We ran PET-OMat-S (machine-learned potential) on Ti3Sn in Pm-3m (-0.8% biaxial strain in the (001) plane) (remark: without LO-TO splitting) and found that its highest phonon wavenumber at q = 0 (without LO–TO splitting) is 243 1/cm.
We ran PBEsol on LaYTl2S4 in P2/m (remark: without LO-TO splitting) and found that its highest phonon wavenumber at q = 0 (without LO–TO splitting) is 260 1/cm.
We ran r2SCAN on BaSrHf3S8 in Cm (remark: without LO-TO splitting) and found that its highest phonon wavenumber at q = 0 (without LO–TO splitting) is 358 1/cm.
When CoPtNi in Imm2 is calculated with EAM (force field) (remark: without LO-TO splitting), the highest phonon wavenumber at q = 0 (without LO–TO splitting) is 260 1/cm.
When LaH2Br in R-3m is calculated with PET-MAD-S 1.6+D3(BJ) (machine-learned potential) (remark: without LO-TO splitting), the highest phonon wavenumber at q = 0 (without LO–TO splitting) is 1088 1/cm.
When Ti3Bi in Pm-3n is calculated with PET-OMAD-S (machine-learned potential) (remark: without LO-TO splitting), the highest phonon wavenumber at q = 0 (without LO–TO splitting) is 277 1/cm.
When RuCuAl in Cmcm is calculated with PBEsol (remark: without LO-TO splitting), the highest phonon wavenumber at q = 0 (without LO–TO splitting) is 398 1/cm.
We ran r2SCAN on SrIn5 in P6/mmm (+2.25% shear strain between [11-20] and [0001]) (remark: without LO-TO splitting) and found that its highest phonon wavenumber at q = 0 (without LO–TO splitting) is 126 1/cm.
When AgHg2BSe4 in I-4 is calculated with PET-OMat-S (machine-learned potential) (remark: without LO-TO splitting), the highest phonon wavenumber at q = 0 (without LO–TO splitting) is 510 1/cm.
We ran PET-OMAD-S (machine-learned potential) on silver aluminum selenide in P42/m (remark: without LO-TO splitting) and found that its highest phonon wavenumber at q = 0 (without LO–TO splitting) is 420 1/cm.
When indium monosulfide in Fmm2 is calculated with SevenNet-l3i5+D3(BJ) (machine-learned potential) (remark: without LO-TO splitting), the highest phonon wavenumber at q = 0 (without LO–TO splitting) is 282 1/cm. In experiments on InS (Pnnm), the highest zone-centre phonon is 317.6 cm⁻¹ (single crystal, 300 K, Raman scattering).
We ran SevenNet-0+D3(BJ) (machine-learned potential) on lithium zirconate in Cmmm (remark: without LO-TO splitting) and found that its highest phonon wavenumber at q = 0 (without LO–TO splitting) is 632 1/cm.